Computed values

Tb3MoB7 (space group Cmcm, No. 63) was studied in r²SCAN, where its ΔHf equals -0.64 eV atom⁻¹. Within vdW-DF-cx, EuGe2-type CaSi2 (space group P-3m1) is found to have a ΔHf of -0.42 eV atom⁻¹. In the lab, CaSi2 (6-layer polytype, R-3m) shows a formation enthalpy of -113.4 kJ/mol (powder, 298 K, Knudsen effusion mass spectrometry and microbalance). BeCdSi2P4 (space group I-4, No. 82) was studied in r²SCAN, where its ΔHf equals -0.32 eV atom⁻¹. Y3Rh2Au3 (space group P-62m) was studied in r²SCAN, where its ΔHf equals -0.88 eV atom⁻¹. Within r²SCAN, Ag2CdGeTe2Se2 (space group C2, No. 5) is found to have a ΔHf of -0.29 eV atom⁻¹. BaMg11Au (space group C2/m, No. 12) was studied in r²SCAN, where its ΔHf equals -0.15 eV atom⁻¹. Dy4Ir7Ge6 (space group Im-3m, No. 229) was studied in r²SCAN, where its ΔHf equals -0.96 eV atom⁻¹. Within HSEsol, LiSbS (space group P4/nmm, No. 129) is found to have a ΔHf of -0.78 eV atom⁻¹.